compound	symmetry	system	method	E_f [eV/atom]	measured
CaBeAsH	P3m1, No. 156	-	r²SCAN+rVV10	-0.88	-
Li2GeO3	Cmc2_1, No. 36	-	PBE0	-2.04	-
GaVO4	C222_1, No. 20	-	r²SCAN+U	-2.22	-
Sc6ZnAlO2	Fm-3m, No. 225	-	DFT (r2SCAN)	-1.55	-
Rb2ScInF6	Fm-3m, No. 225	-	DFT (r2SCAN)	-3.25	-
TlMnO2	P-1	-	r²SCAN+U+rVV10	-1.52	-
LaNI	C2/m, No. 12	-	r²SCAN+rVV10	-1.58	-
La2ScAlS6	Pmc2_1, No. 26	spin polarization neglected	DFT-PBE	-1.84	-
RbPdVF6	F-43m, No. 216	-	r²SCAN+U	-2.57	-
Na2LiAlH6	Fm-3m	-	DFT (r2SCAN)	-0.30	-
Cs2CuFeO4	I-4, No. 82	-	r²SCAN+rVV10	-1.43	-
Hf4SnB4S	P-6m2, No. 187	-	DFT-PBE	-0.96	-
CeRh2In	I4/mmm, No. 139	-	DFT-PBE	-0.62	-
NOF	Pnma, No. 62	-	HSE06+D3	-0.40	-
AgBI4	Aea2, No. 41	-	r²SCAN+rVV10	-0.10	-
LaCu4Si2	Cmmm, No. 65	-	DFT (r2SCAN)	-0.40	-
Li2Fe3TeO8	C2/m	-	r²SCAN+U	-1.69	-
LaNiRuP2	I-4m2, No. 119	-	DFT (r2SCAN)	-1.05	-
CeLu2Sc2Al5	R-3m, No. 166	-	DFT (r2SCAN)	-0.40	-
ThNCl	P4/nmm, No. 129	-	DFT (r2SCAN)	-2.44	-
AgMo6S8	R-3, No. 148	-	DFT (r2SCAN)	-0.76	-
Sr4VSb3O14	Pmc21	-	r²SCAN+U	-2.51	-
TiH	Cccm, No. 66	-	DFT (r2SCAN)	-0.38	-
cubic LaCoO3	Pm-3m, No. 221	-	DFT-PBE	-2.18	LaCoO3 (R-3c): formation enthalpy -1232 kJ/mol (powder, 298.15 K, acid solution calorimetry)